{"compound": "GaAl2P3", "space_group": "P-3m1", "method": "DFT (PBE)", "E_form [eV atom⁻¹]": -0.23}
{"compound": "TiNb2Si6", "space_group": "C222", "method": "PW91", "volume per atom [A^3/atom]": 14.6}
{"compound": "Dion–Jacobson rubidium calcium niobate", "method": "DFT (r2SCAN)", "theoretical energy band gap [eV]": 2.09}
{"compound": "HgZnSSe", "space_group": "R3m", "method": "RPBE", "conduction-band effective mass [m_e]": 0.05}
{"compound": "Sn2STe", "space_group": "P4/mmm", "method": "PBEsol+U", "volume per atom [A^3/atom]": 27.7}
{"compound": "W2MoSi6", "space_group": "C222", "system": "uniaxial strain ε = -1.5% along [001]", "method": "optB88-vdW", "frequency of the lowest Γ-point optical mode (negative values denote imaginary frequencies) [cm-1]": 146.2}
{"compound": "lithium calcium aluminum fluoride", "space_group": "P-31m", "experimental value": "LiCaAlF6 (P-31c): volume 11.57 Å³/atom (diffraction)", "method": "DFT (PBEsol)", "volume per atom [A^3/atom]": 11.9}
{"compound": "KCuWCl6", "space_group": "F-43m", "system": "with the lattice vectors of KNaWCl6", "method": "WC", "theoretical energy band gap [eV]": 0.00}
{"compound": "delafossite CuAlO2", "space_group": "R-3m", "system": "+1.2% biaxial strain in the (0001) plane", "method": "PET-OMAD-S (machine-learned potential)", "total energy per atom referenced to zero strain [meV/atom]": 2.956, "average in-plane stress (tensile positive) [GPa]": 3.888}
{"compound": "MgLa2TiO6", "space_group": "P21/c", "system": "uniaxial strain ε = +2% along [100]", "method": "DFT (PBE)", "total energy per atom referenced to zero strain [meV/atom]": 3.240, "tension-positive uniaxial stress [GPa]": 4.257}
{"compound": "K2LiOs2O6", "space_group": "R-3", "method": "DFT (PBE)", "E_form [eV atom⁻¹]": -1.25}
{"compound": "ZrSiC2", "space_group": "P3m1", "system": "uniaxial strain ε = +1% along [1-100]", "method": "DFT (PBE)", "lattice parameter a [angstrom]": 3.365, "lattice constant c [angstrom]": 11.11, "mass density [g/cc]": 4.397, "avg. NN distance rNN [angstrom]": 1.991, "shortest bond length from Si to its first coordination sphere [angstrom]": 1.858, "longest center-to-vertex distance in the Si coordination polyhedron [angstrom]": 2.031}
{"compound": "WSSe", "space_group": "P-6m2", "system": "(0001)-plane biaxial strain: -1%", "method": "GFN1-xTB (tight binding)", "remark": "doubtful", "conduction-band effective mass [m_e]": 0.63}
{"compound": "Ge2BiSbSe5", "space_group": "R3m", "method": "DFT (LDA)", "E_form [eV atom⁻¹]": -0.22}
{"compound": "In6Se5S", "space_group": "Cm", "method": "r²SCAN+D3(BJ)", "lattice parameter a [angstrom]": 20.38, "b lattice parameter [angstrom]": 3.998, "lattice constant c [angstrom]": 9.581, "mass density [g/cc]": 5.314, "avg. NN distance rNN [angstrom]": 2.614, "β angle of the conventional unit cell [°]": 116.7}
{"compound": "LuIn2Al", "space_group": "P4/mmm", "method": "PET-MAD-S 1.6 (machine-learned potential)", "E_form [eV atom⁻¹]": -0.39}
{"compound": "PtAl3", "space_group": "R-3m", "system": "on the lattice of NiAl3", "method": "LDA (VWN)", "density of states within about 0.2 eV of the Fermi energy [states/eV per atom]": 0.309, "average vF [10⁵ m/s]": 7.606}
{"compound": "half-Heusler ZrCoBi", "system": "uniaxial strain ε = -1.5% along [001]", "method": "MACE-MPA-0 (machine-learned potential)", "frequency of the lowest Γ-point optical mode (negative values denote imaginary frequencies) [cm-1]": 181.2}
{"compound": "ordered AlP0.5As0.5", "space_group": "R3m", "system": "(0001)-plane biaxial strain: -1.2%", "method": "WC", "volume per atom [A^3/atom]": 21.3}
{"compound": "lithium niobate", "space_group": "C2/m", "method": "DFT (LDA)", "remark": "doubtful: the k-points may have missed a band edge, or a crossing of bands", "conduction-band effective mass [m_e]": 4.85}
{"compound": "molybdenum dibromide dioxide", "space_group": "Cc", "method": "DFT (LDA)", "volume per atom [A^3/atom]": 21.1}
{"compound": "1T-platinum diselenide", "system": "uniaxial strain ε = +1% along [0001]", "method": "PBE+D3(BJ)", "average transverse strain [%]": -0.167}
{"compound": "SnGeSiN4", "space_group": "Pm", "system": "(001)-plane biaxial strain: +1%", "method": "PET-OMAD-S (machine-learned potential)", "total energy per atom referenced to zero strain [meV/atom]": 2.124, "average in-plane stress (tensile positive) [GPa]": 2.627}
{"compound": "Ti3CN2", "space_group": "P-3m1", "system": "(0001)-plane biaxial strain: +1.6%", "method": "GFN1-xTB (tight binding)", "total energy per atom referenced to zero strain [meV/atom]": 7.010, "average in-plane stress (tensile positive) [GPa]": 6.559}
{"compound": "Ta2ZrN3", "space_group": "P-6", "method": "DFT (PBE)", "E_form [eV atom⁻¹]": -1.33}
{"compound": "SrCdPCl", "space_group": "Pmm2", "system": "with the lattice vectors of CaCdPCl", "method": "PET-OMat-S (machine-learned potential)", "bulk modulus K [GPa]": 54}
{"compound": "CsPbSnI5", "space_group": "Fmmm", "method": "DFT (LDA)", "theoretical energy band gap [eV]": 1.52}
{"compound": "palladium monogermanide", "space_group": "F-43m", "method": "DFT (PBEsol)", "remark": "doubtful: it includes the strain energy of another functional's geometry", "E − E(Pnma) [meV/atom]": 541.1}
{"compound": "W2Mn3Si", "space_group": "P63/mmc", "system": "-2.4% uniaxial strain along [0001]", "method": "AM05", "density of states within about 0.4 eV of the Fermi energy [states/eV per atom]": 1.111, "electron spin polarization in an energy window around EF [%]": 25.06, "largest atomic spin magnetic moment [Bohr magnetons]": 1.115}
{"compound": "arsenic", "space_group": "Cmce", "system": "at 0.5 GPa", "method": "r²SCAN+rVV10", "remark": "doubtful: it relaxed to a cell whose proportions differ from the given one's by over 8%", "density of states within about 0.2 eV of the Fermi energy [states/eV per atom]": 0.016}
{"compound": "CoFeB", "space_group": "Ima2", "method": "MACE-MPA-0 (machine-learned potential)", "bulk modulus K [GPa]": 240}
{"compound": "zirconium monosilicide", "space_group": "F-43m", "experimental value": "ZrSi (orthorhombic): formation enthalpy -35.4 kcal/mol", "method": "PBE+D2", "E_form [eV atom⁻¹]": 0.61}